Q: What does DFT-PBEsol give for vacancy-assisted diffusion of substitutional Pt on Ru sites in hcp ruthenium (path: the lowest for long-range travel within one plane) (remark: a rival form or path lies close; this method missed its lab check)?
A: The pressure derivative of the migration barrier, dE_m/dP is 2.7 Å³, the strain derivative of the migration barrier for biaxial strain in the (001) plane (tensile positive) is -79 meV/%, the minimum strain derivative of the migration barrier over orientations, uniaxial stress along [100] (tensile strain positive) is -60 meV/% and the largest (most positive) strain coefficient of the migration energy among orientations, under uniaxial tension along [100] is 32 meV/%.

Task: estimate the DFT-r2SCAN result for MgCd (space group Pmma) (axes b < a < c).
Answer: cell length a 4.954 Å, lattice parameter b 3.213 Å and unit cell dimension c 5.247 Å
Measurements on MgCd (Pmma) find a = 5.005, b = 3.227, c = 5.277 Å (diffraction, on the paper's own axes).

Q: What does DD-PBE0 on HSE06 geometries give for the vacancy–vacancy complex (V_O–V_Zr) in m-zirconium dioxide (charge -3, spin 1/2, on the O site with 3 Zr at a mean 2.09 Å, about C1 symmetry, nucleus: Zr with 6 O at 2.04 to 2.26 Å, with the most spin) (remark: hardly checked against measurements for such a metal; the orbital term is left out, and may be large; the isotropic part lacks core polarization)?
A: The ⁹¹Zr dipolar hyperfine term T (A∥ = a_iso + 2T) is -15.6 MHz.

Q: What does DFT-r2SCAN give for tetragonal (P42/nmc) Hf0.5Zr0.5O2 with Mg on 3.12% of the cation sites and compensating vacancies on 1.56% of the O sites (clamped to the polar phase's (111) plane at 0% biaxial strain, in its own lowest orientation, one quasi-random Zr16Hf15MgO63 cell) (remark: not checked against measurements)?
A: The one third of the trace of the optical dielectric tensor is 4.83.

Q: What does ωB97X-D3(BJ) give for gaseous Nb(SiH3)Cl4⁻ (doublet, anion of: tetrachloro(silyl)niobium)?
A: The q_Hirshfeld(Nb) is 0.47 e, the Hirshfeld partial charge on the silyl ligand is -0.26 e, the min. signed Hirshfeld charge on one Cl atom is -0.34 e, the most positive Hirshfeld charge on a single Cl atom is -0.27 e, the Hirshfeld ρ_s(Nb) is 0.81 and the spin population on the SiH3 fragment from Hirshfeld analysis is 0.02.

Task: estimate the harmonic transition-state theory on r2SCAN+rVV10//rev-vdW-DF2 result for the reaction H2* + I* → HI* + H* on Si-terminated TiSi(210) (axes b < c < a) (remark: the same calculation in rev-vdW-DF2 missed its lab check on barriers).
Answer: lg(k_f/s⁻¹) at 200 °C, site-normalised, unit coverages -1.5, lg(k_f/s⁻¹) at 300 °C, site-normalised, unit coverages 0.9, lg(k_f/s⁻¹) at 400 °C, site-normalised, unit coverages 2.7 and log10 of the reverse rate coefficient in s⁻¹ per surface site at 300 °C, for unit coverages of the reacting species 9.8

Task: estimate the vdW-DF2 result for BuNH2 adsorbed on Mo(110), with half a layer of O in threefold hollows (2×1) (molecular adsorption, coverage 0.89 nm⁻²) (remark: not checked against measurements).
Answer: adsorption energy (negative if bound) -1.20 eV

Task: estimate the DFT-r2SCAN result for interstitial O in amorphous InGaZnO4 (cooled at 270 K/ps) (at a site where it rests at charge 0 as a peroxide ion, with O bonded to Ga at 2.10 Å, In at 2.19 Å, Ga at 2.28 Å, and O bonded to In at 2.22 Å, In at 2.24 Å, Fermi level at the conduction band minimum, against ½O2) (remark: a learned potential made the glass; not checked against measurements, and a related check on crystals missed; one site in one model; includes a lasting rearrangement of the glass).
Answer: E_f (q = -2) -1.25 eV

Q: What does LAK + Landauer transport give for the Lu-rich antiphase boundary on (1 0 0) with displacement vector 1/2[1 -1 0] in L12 Al3Lu (remark: the same calculation in r2SCAN missed its lab check on pure metals' clean boundaries)?
A: The specific resistance is 2.61 fΩ m², the average electron reflection coefficient is 59.9 % and the ballistic Landauer conductance per unit area is 0.2295 ×10¹⁵ S/m².

Task: estimate the DFT-r2SCAN result for Pca2₁ Hf₀.₅Zr₀.₅O₂ with 12.5% Nb on cation sites and 6.25% N on anion sites (zero stress, single Hf₁₄Zr₁₄Nb₄O₆₀N₄ SQS, homogeneous polarization switching via the tetragonal phase) (remark: not checked against measurements; the tetragonal structure is distorted).
Answer: ferroelectric switching barrier 52.8 meV per formula unit, energy of the switched state relative to the initial state, with the dopant sites unchanged -1.9 meV per formula unit and spontaneous polarisation along c, taken as half the switched charge 52.3 μC/cm²

Task: estimate the PBEsol ΔSCF on r2SCAN+rVV10 geometries result for a surface Ni atom (bonded to H and 4 Si; 0.1 Å above the adsorbate-free surface's top heavy atom) beside intact adsorbed SiH3Cl on clean NiSi(010) (Pnma setting, b the shortest axis) (0.89 nm⁻² coverage) (remark: its lab check passed, but had no case like this; the thin slab distorts; the surface is metastable, as it has a lower form; partly dissociated, with a bond stretched by over 18%; at best metastable, as a reacted form is lower).
Answer: Ni 2p3/2 CLS relative to the substrate component -0.78 eV

Task: estimate the r2SCAN+rVV10 result for a 4-atom Cu cluster on bare TiN(100) (lowest flat-lying form).
Answer: r_min(Cu-Cu) within the cluster 2.32 Å, d_min to surface N 2.07 Å, Σq_Bader over the cluster atoms -0.50 e, sum of the Hirshfeld spin moments of the cluster atoms 0.0 μ_B and cluster adhesion energy referenced to the unrelaxed gas-phase cluster in its supported shape (positive means bound) 4.66 eV